DFT results

Within GGA-PBEsol, HfPtSi (space group Pnma) is found to have a ΔEf of -1.16 eV per atom. Within DFT-LDA, Cl substituting for C in Hf2TiCN2 (space group P3m1) (1 in 4) (remark: doubtful: it includes the strain energy of another functional's geometry) is found to have a substitutional energy of 1.37 eV. The (111) surface of fluorite-type CoSi₂ (space group Fm-3m) (12.3 Å thick layer) was studied in AM05, where its work function φ equals 4.93 eV. Measurements on CoSi2 (Fm-3m) find a work function of 4.4 eV (approximate mid-value of reported values). TiMnIr₂Br₁₂ (space group C2) was studied in DFT-LDA (remark: doubtful: it includes the strain energy of another functional's geometry), where its ΔEf equals -0.92 eV per atom. The (100) surface of NiPb₃P₄ (space group I-42m) (5.9 Å thick layer) was studied in GGA-PBE, where its mean nearest-neighbour (NN) spacing equals 2.400 angstrom, its slab thickness between the outermost nuclei equals 4.083 angstrom and its minimum nearest-neighbour distance equals 2.189 angstrom. Within GGA-PBEsol, the (110) surface of CoAgAl2 (space group P4mm) (9.0 Å film) (remark: doubtful) is found to have a spin polarization near EF of -26.41 %. Within GGA-PBE, HfZrGe₂S₂ (space group P4mm) is found to have a lattice parameter a of 3.644 angstrom and a unit cell dimension c of 8.023 angstrom. An isolated sheet of BiSbTe₃ (space group P2/m) (thickness of 2 layers) was studied in r2SCAN+D4, where its electron affinity (EA) equals 4.25 eV. The (11-20) surface of LiCoO₂ (space group P6₃mc) (7.1 Å thick layer) was studied in GGA-PBE, where its mean nearest-neighbour (NN) spacing equals 1.887 angstrom, its slab thickness between the outermost nuclei equals 5.554 angstrom and its minimum nearest-neighbour distance equals 1.839 angstrom. Within rev-vdW-DF2, an isolated sheet of Ge₂SSe (space group Pmc2₁) (thickness of 3 layers) is found to have a computed smallest valence-to-conduction band gap at the same k-point of 1.075 eV. Measurements on bulk Ge2SSe (alloy, Pnma) find a smallest direct gap of 1.38 eV (polarised absorption and photoreflectance). A (110)-oriented film of GaSb (thickness ~9 Å, P replacing the outermost Sb atoms) was studied in PBEsol+D3, where its valence band maximum below the vacuum level equals 4.74 eV. Zn substituting for Ga (site 3 of 3) in InGa3Se4 (space group P3m1) (1 in 12) was studied in PBE+D3(BJ) (remark: doubtful: the moment doesn't fit the electron count, so bands are partly filled on this k-mesh), where its cell spin magnetic moment equals 0.554 μB and its maximum local spin moment equals 0.023 μB.